DFT results

CuMnO(PO₄) (C2/c)
functional: r2SCANh
largest atomic moment: 3.35 μB
magnetisation: 0.40 T
lead of parallel spins over the best other order: -15 meV per magnetic atom

PaUTe₈ (P4/mcc)
functional: r2SCAN meta-GGA
formation energy: -0.64 eV/atom

SiAs₂O₄F₂ (P1̄)
functional: DFT (PBE)
magnetic moment: 0.00 μB/atom

Ba₂TlIn (Fm3̄m)
functional: r2SCAN meta-GGA
magnetic moment: 0.00 μB/atom

CrWO₃(OH)₃ (R3)
functional: r2SCAN meta-GGA
density: 5.29 g/cm³
energy above competing phases: 30 meV/atom
cohesive energy: 5.03 eV/atom

Ba₂Cu₃O₆ (Pmmm)
functional: r2SCAN meta-GGA
volume: 16.0 Å³/atom

Ba₃PtI₄ (P6₃/m)
functional: r2SCAN meta-GGA
electronic permittivity by r2SCAN: 6.65

CaMn₆Ga₄Sn₂ (P6/mmm)
functional: a learned potential, which relaxed it where DFT didn't
volume, as a learned potential alone relaxes it: 16.67 Å³ per atom
formation energy, as a learned potential alone relaxes it: -0.198 eV per atom
energy above rivals, as a learned potential alone relaxes it: 47 meV per atom

Ti₂Pt₆Al₇ (R3̄)
functional: r2SCAN meta-GGA
formation energy: -1.01 eV/atom

CrCu₂ (Fd3̄m)
functional: DFT (PBE)
calculated band gap: 0.00 eV

Cs₂Ag₂TiS₄ (P4₂/mcm)
functional: HSE06 hybrid DFT
calculated least direct gap: 2.88 eV

Ho4GeO4 (Cmmm)
functional: DFT (PBE)
remark: 4f moments left out
magnetic moment: 0.00 μB/atom

ZnBeS2 (I-42d)
functional: r2SCAN meta-GGA
formation energy: -1.09 eV/atom

LiScS₂ (R3̄m)
functional: HSE06 hybrid DFT
magnetic moment: 0.00 μB/atom

Fe2V4O13 (C2)
functional: r2SCAN+U
calculated band gap: 2.59 eV

PbSn₂IF₅ (Cm)
functional: DFT (PBE)
volume: 22.7 Å³/atom

Fe₃CoSi₄ (R3)
functional: DFT (PBE)
largest atomic moment: 0.81 μB
magnetisation: 0.34 T
size of the spin polarisation at Fermi level: 25 %
lead of parallel spins over the best other order: 12 meV per magnetic atom

potassium dicyanamide (KC₂N₃) (Imm2)
functional: r2SCAN meta-GGA
volume: 23.7 Å³/atom
lab value: KC2N3 (P21/c): volume 15.18 Å³/atom (diffraction)

sodium cyanate (NaOCN) (Pnma)
functional: DFT (PBE)
bulk modulus: 24 GPa

Ce₂MnN₃ (Immm)
functional: r2SCAN meta-GGA
magnetic moment: 0.00 μB/atom

Lu₂MnFeO₆ (P2₁/c)
functional: r2SCAN+U
remark: the magnetic order is undecided
largest atomic moment: 3.89 μB
magnetisation: 0.00 T
lead of parallel spins over the best other order: -82.2 meV per magnetic atom

NaAlCrF₆ (C2/c)
functional: r2SCAN+U
formation energy: -3.28 eV/atom

LuZnScTe₄ (C2/m)
functional: r2SCAN+rVV10
density: 6.18 g/cm³
energy above competing phases: 38 meV/atom
cohesive energy: 4.11 eV/atom

Na₃Tl(PO₄)₂ (C2/m)
functional: r2SCAN meta-GGA
magnetic moment: 0.00 μB/atom

ordered SrBr₀.₅Cl₁.₅ (Pn3̄m)
functional: DD-r2SCANH with spin-orbit coupling
excess of the least direct gap over the band gap by DD-r2SCANH: 0.00 eV

Gd₂NiSnO₆ (P2₁/c)
functional: r2SCAN meta-GGA
calculated band gap: 2.82 eV

ZnMnTe2 (P-4m2)
functional: r2SCAN meta-GGA
largest atomic moment: 4.34 μB
magnetisation: 0.00 T
lead of parallel spins over the best other order: -71 meV per magnetic atom

Cs₃TlPoS (P1̄)
functional: optB86b-vdW
calculated band gap: 1.56 eV

U₃VSb₅ (P6₃/mcm)
functional: DFT (PBE)
density: 10.39 g/cm³
cohesive energy: 4.46 eV/atom
states at Fermi level: 2.135 per eV per atom

MgZrN₂ (I4₁/amd)
functional: DFT (PBEsol)
formation energy: -1.50 eV/atom

K₃InBr₄ (I4/mmm)
functional: r2SCAN+rVV10
density: 3.27 g/cm³
energy above competing phases: 17 meV/atom
cohesive energy: 3.07 eV/atom

PtBe₄Al (F4̄3m)
functional: r2SCAN meta-GGA
density: 7.24 g/cm³
energy above competing phases: 14 meV/atom
cohesive energy: 4.55 eV/atom
states at Fermi level: 0.17 per eV per atom